| Compound | Space group | Case | Functional | Remark | Result | observed |
|---|---|---|---|---|---|---|
| AlGaInP3 | P3m1 | on the lattice of InGaAlAs3 | DFT (PBEsol) | - | K_0 45 GPa | - |
| ScGe2SbTe5 | P3m1 | +0.5% uniaxial strain along [11-20] | rev-vdW-DF2 | - | average Poisson strain -0.140 % | - |
| CdGeAs4C2 | P-6m2 | - | MACE-MPA-0 (machine-learned potential) | - | heat of formation 0.8 eV/atom | - |
| Hg5Se2Te3 | C2 | -1.5% biaxial strain in the (001) plane | DFT (PBE) | - | cell length a 14.31 Å; b 6.415 Å; c-axis length 10.21 Å; mass density 7.552 g/cm3; average nearest-neighbor distance ⟨d_NN⟩ 2.759 Å; d_min(Hg–first shell) 2.711 Å | - |
| SnPd2Lu2 | P4/mbm | - | PET-OMat-S (machine-learned potential) | - | cell volume per atom 21 Å³ per atom | - |
| HfGeSi2O8 | I-4m2 | +2% biaxial strain in the (110) plane | HSE06@PBE | - | calculated minimum vertical band gap 2.973 eV | - |
| D023 Pd3Mn | - | no spin | DFT (PBE) | - | cell length a 3.837 Å; c-axis length 15.42 Å; mass density 10.95 g/cm3; average nearest-neighbor distance ⟨d_NN⟩ 2.703 Å | Pd3Mn (I4/mmm): a = 3.913, c = 15.496 Å (diffraction) |
| Sn2GeSi | R3m | +3.6% biaxial strain in the (0001) plane | DFT (PBE) | - | cell volume per atom 31 Å³ per atom | - |
| H2HgSnO4 | Pmc2_1 | +2% biaxial strain in the (001) plane | SevenNet-0 (machine-learned potential) | - | cell volume per atom 12 Å³ per atom | - |
| SrPt2 | Fd-3m | - | DFT (PBEsol) | - | mass density 13.60 g/cm3; average nearest-neighbor distance ⟨d_NN⟩ 2.900 Å; cell length a 7.757 Å; mean distance d_avg of the 16 nearest atoms from the Sr site 3.251 Å | density 13.65 g/cm³ (Cu2Mg type (C15)), a = 7.742 Å (Cu2Mg type (C15), X-ray diffraction) |
| Zn3MgO4 | P-43m | - | HSE06 hybrid DFT | - | calculated minimum vertical band gap 2.928 eV | Zn3MgO4 (alloy, P63mc): band gap 3.83 eV (film, optical absorption) |
| Na2ReCl6 | Fm-3m | - | PET-OMat-S (machine-learned potential) | without LO-TO splitting | highest-frequency Γ mode without LO–TO splitting 349 cm⁻¹ | - |
| wurtzite InAs | P6_3mc | - | r2SCAN meta-GGA | - | mass density 5.529 g/cm3; average nearest-neighbor distance ⟨d_NN⟩ 2.643 Å; cell length a 4.310 Å; c-axis length 7.084 Å; mean distance d_avg of the 4 nearest atoms from the In site 2.645 Å | a = 4.274 Å (wurtzite); InAs (cubic, F-43m): density 5.667 g/cm³ (300 K) |
| Zr6CN5 | P2/m | - | DFT (PBEsol) | - | heat of formation -1.8 eV/atom | - |
| Ga2PAs | R3m | on the lattice of In2PAs | DFT (PBE) | without LO-TO splitting | highest-frequency Γ mode without LO–TO splitting 254 cm⁻¹ | - |
| Rh2NiF8 | P2_1/c | - | PBE+U | - | cell length a 5.770 Å; b 4.355 Å; c-axis length 11.55 Å; lattice parameter β (conventional cell) 108.0 ° | - |
| WTe3O12 | Pm | on the lattice of WMo3O12 | rev-vdW-DF2 | - | average nearest-neighbor distance ⟨d_NN⟩ 1.880 Å; mean distance d_avg of the 5 nearest atoms from the Te site 1.959 Å | - |
| NiCoTiSi3 | R3m | - | PET-OMat-S (machine-learned potential) | - | elastic stiffness c44 65.80 GPa; VRH Poisson's ratio 0.325; longitudinal acoustic velocity (polycrystalline average) 6.792 km/s; polycrystalline transverse sound velocity 3.460 km/s; Debye characteristic temperature from elastic data 481.5 K | - |
| WTaS4 | - | atomically thin sheet | DFT (PBE) | - | mean density of states in a window of roughly ±0.2 eV centred on E_F 0.408 states/eV per atom | - |
| 27R-SiC | - | -2.4% uniaxial strain along [1-100], other dimensions held | GFN1-xTB (tight binding) | - | conduction-band effective mass 0.57 m_0 | unstrained SiC (α, P63mc): electron mass 0.62 m_e (weighted average over directions) |
| SnRuSr2O6 | C2/m | +2% biaxial strain in the (100) plane | DFT (PBE) | - | mean density of states in a window of roughly ±0.2 eV centred on E_F 0.509 states/eV per atom; DOS spin polarization near E_F -99.89 %; max. atomic spin moment m_s 1.403 Bohr magnetons; elastic strain energy 8.666 meV/atom; mean in-plane normal stress in the tension-positive convention 5.308 GPa | - |
| MoNbN2 | P-3m1 | -1.5% uniaxial strain along [0001] | DFT-LDA | - | mean density of states in a window of roughly ±0.2 eV centred on E_F 0.393 states/eV per atom; mean Fermi speed 6.033 10⁵ m/s | - |
| rocksalt TaN | - | - | PW91 | without LO-TO splitting | highest-frequency Γ mode without LO–TO splitting 376 cm⁻¹ | - |
| Zn2Ni7CoLa2 | P-6m2 | - | DFT (PBEsol) | - | mean density of states in a window of roughly ±0.4 eV centred on E_F 0.890 states/eV per atom; DOS spin polarization near E_F -26.53 %; max. atomic spin moment m_s 0.961 Bohr magnetons | - |
| Nb3VCN3 | Pmm2 | -2% uniaxial strain along [010] | PET-OMAD-S (machine-learned potential) | - | elastic strain energy 7.324 meV/atom; uniaxial tensile stress (negative in compression) -11.98 GPa | - |
| B2 AlSb | - | - | r2SCAN meta-GGA | - | mean density of states in a window of roughly ±0.2 eV centred on E_F 0.493 states/eV per atom | - |
| fluorite-type CoSi2 | Fm-3m | - | GFN1-xTB (tight binding) | - | G_VRH 43.17 GPa; isotropic Young's modulus in the Voigt–Reuss–Hill (VRH) scheme 119.6 GPa; elastic stiffness c11 216.8 GPa; elastic stiffness c12 151.9 GPa; elastic stiffness c44 52.24 GPa; VRH Poisson's ratio 0.385 | Young's modulus 160 GPa, C11 225 GPa (single crystal, 298 K, ultrasonic), C12 138 GPa (single crystal, 298 K, ultrasonic), C44 84 GPa (single crystal, 298 K, ultrasonic) |
| WTaAs2 | Pmm2 | -1.5% uniaxial strain along [001] | DFT-LDA | - | calculated band-gap energy 0.0 eV | - |
| B-Ta2O5 | C2/c | - | HSE06@PBE | - | calculated band-gap energy 5.0 eV | Ta2O5 (phase not stated): band gap 3.9 eV |
| BaSnN2C2S2Cl2 | Pm | -0.8% biaxial strain in the (001) plane | DFT (PBEsol) | - | conduction-band effective mass 0.86 m_0 | - |
| NiFeO2 | R-3m | - | DFT-LDA | - | calculated band-gap energy 0.0 eV | - |
| Zn2MgSe3 | Imm2 | - | DFT (PBEsol) | - | low-frequency dielectric constant 9 | - |